We ran LAK on SrLa2TiO6 (strontium lanthanum titanium oxide) [R-3, rhombohedral] and found that its enthalpy of formation is -3.56 eV atom⁻¹.
We ran GGA-PBEsol on Cu2Ag [I4/mmm] (on the lattice of Pd2Ag) and found that its calculated energy gap is 0.00 eV.
When C3H6N8O [P2_1/c, monoclinic] (at 1 gigapascals) is calculated with PET-OMat-S+D3(BJ) (machine-learned potential), the volume is 9.2 Å3/atom. When C3H6N8O (P21/c) at ambient pressure is measured, the volume is 9.62 Å³/atom (116 K, diffraction).
We ran EAM (force field) on B19 TiAu (under uniaxial strain of -0.75% in the [010] direction) and found that its E_strain is 0.200 meV atom⁻¹ and its uniaxial stress (+ tensile, − compressive) is -0.603 GPa.
We ran DFT-LDA on AlGaTe3 (aluminum gallium telluride) [Pmm2, orthorhombic] (remark: doubtful: it includes the strain energy of another functional's geometry) and found that its enthalpy of formation is -0.29 eV atom⁻¹.
We ran vdW-DF on YGaI2Cl2 [P-1, triclinic] (remark: doubtful) and found that its CBM effective mass is 1.35 m_e.
When the Zr-Pt compound ZrPt3 [I4/mmm, tetragonal] is calculated with r²SCAN, the N(E) within ~0.2 eV of E_F is 0.397 states/eV per atom, the mean magnitude of the group velocity on the Fermi surface is 4.639 10⁵ m/s, the arithmetic mean of the Voigt and Reuss shear moduli is 100.0 GPa, the polycrystalline Young's modulus (Hill) is 262.9 GPa, the elastic constant C11 is 326.3 GPa and the elastic constant C12 is 191.3 GPa.
When In2Ge2O7 (indium germanate) [Fd-3m, cubic] (+1.5% equibiaxial strain in (111)) is calculated with GGA-PBEsol, the calculated energy gap is 1.18 eV. When unstrained In2Ge2O7 (C2/m) is measured, the band gap is 4.43 eV.
We ran r2SCAN50 on NaAlS2 [R3m] (on the lattice of AgAlS2) and found that its calculated energy gap is 6.00 eV.
We ran optB88-vdW on COTe [R3m, rhombohedral] (at 2 gigapascals) and found that its hole conductivity effective mass (directional harmonic mean) is 1.125 m_e.
When PbTaNO2 [P4mm, tetragonal] (at the lattice parameters of CaTaNO2) is calculated with HISS+SOC, the calculated energy gap is 2.06 eV.
We ran r2SCAN+D3(BJ) on C2H6Hg [P2_1/c, monoclinic] (at 1.5 gigapascals) and found that its volume is 9.4 Å3/atom.
When the U-Au compound UAu2 [Cmmm, orthorhombic] is calculated with r²SCAN, the enthalpy of formation is -0.50 eV atom⁻¹.
When Ba2N [R-3m] is calculated with SevenNet-l3i5 (machine-learned potential) (remark: doubtful: it includes the strain energy of another functional's geometry), the enthalpy of formation is -0.45 eV atom⁻¹.
We ran PET-OMat-S+D3(BJ) (machine-learned potential) on ordered GaTe0.5Se0.5 [P-6m2, hexagonal] and found that its arithmetic mean of the Voigt and Reuss shear moduli is 16.93 GPa, its polycrystalline Young's modulus (Hill) is 42.56 GPa, its elastic constant C11 is 77.96 GPa, its elastic constant C12 is 22.48 GPa, its elastic constant C13 is 11.34 GPa and its elastic constant C33 is 37.10 GPa.
We ran HSE06+D3 on BiAsS3 [R3m, rhombohedral] and found that its calculated energy gap is 1.34 eV.
When Ca4Al2Ge2AsP [Pm, monoclinic] (at the lattice parameters of Sr4Al2Ge2AsP) is calculated with r2SCANh, the calculated minimum direct band gap is 1.286 eV and the median optical transition energy is 3.143 eV.
When Ba2SrCu3As3 (barium strontium copper arsenide) [R32, rhombohedral] (under uniaxial strain of +1% in the [11-20] direction) is calculated with GGA-PBEsol, the N(E) within ~0.4 eV of E_F is 0.289 states/eV per atom, the E_strain is 0.793 meV atom⁻¹ and the uniaxial stress (+ tensile, − compressive) is 1.130 GPa.
When MnPtNi4 [Cmmm] is calculated with PET-OMat-S (machine-learned potential), the volume is 12.0 Å3/atom.
When C10H10F6ClN2P [C2/m, monoclinic] is calculated with rVV10 (remark: without LO-TO splitting), the highest phonon wavenumber at q = 0 (without LO–TO splitting) is 3166 cm-1.
We ran HSE on the Cu-Co compound Cu5Co7 [P3m1, trigonal] (remark: doubtful: it includes the strain energy of another functional's geometry) and found that its enthalpy of formation is 0.08 eV atom⁻¹.
When WTiO4 (tungsten titanium oxide) [I4_1md, tetragonal] is calculated with r2SCAN+rVV10, the calculated energy gap is 0.00 eV.
When AgAuCu3In [P-3m1] (P-3m1 order with 100% unlike pairs) is calculated with r²SCAN, the density is 11.28 g cm⁻³, the average nearest-neighbor distance is 2.661 Å, the lattice parameter along the a axis is 4.391 Å and the lattice parameter c is 10.76 Å.
When Ti3Co5Al4 [Pmm2] (+3% biaxial strain in the (010) plane) is calculated with r²SCAN (remark: doubtful), the magnetic moment per atom is 0.17 μ_B/atom.